First-principles data

Compound	Space group	Theory	Mean atomic volume [Å3/atom]	experimental value
triiron phosphide	I-4, no. 82	MS2	11.0	-
LiBa4Ga5Se12	P-42_1c, no. 114	optB88-vdW	28.2	volume = 27.35 Å³/atom (93 K, diffraction)
half-Heusler HfPdSn	F-43m	BLYP	22.5	volume = 20.83 Å³/atom (diffraction)
BaAl4Se7	Pc, no. 7	r2SCANh	26.7	volume = 25.32 Å³/atom (93 K, diffraction)
IrSn2	Fm-3m, no. 225	OFR2	21.3	volume = 21.22 Å³/atom (diffraction)
Ba(IO3)2·H2O	C2/c, no. 15	vdW-DF3-opt2	14.6	volume = 14.91 Å³/atom (diffraction)
rhombohedral antimony telluride	-	r2SCAN	34.8	volume = 31.24 Å³/atom (diffraction)
FeSi-type osmium monosilicide	P2_13, no. 198	r2SCAN	13.5	volume = 13.22 Å³/atom (diffraction)
Cs2W3O9(TeO3)	P6_3, no. 173	r2SCAN	16.3	volume = 16.03 Å³/atom (296 K, diffraction)
potassium peroxide	Cmce, no. 64	PBE	19.7	volume = 19.10 Å³/atom (diffraction)
ThRh3	Pm-3m	LAK	18.2	volume = 17.82 Å³/atom (diffraction)
Ni2TiAl	Fm-3m	PBEsol	12.4	-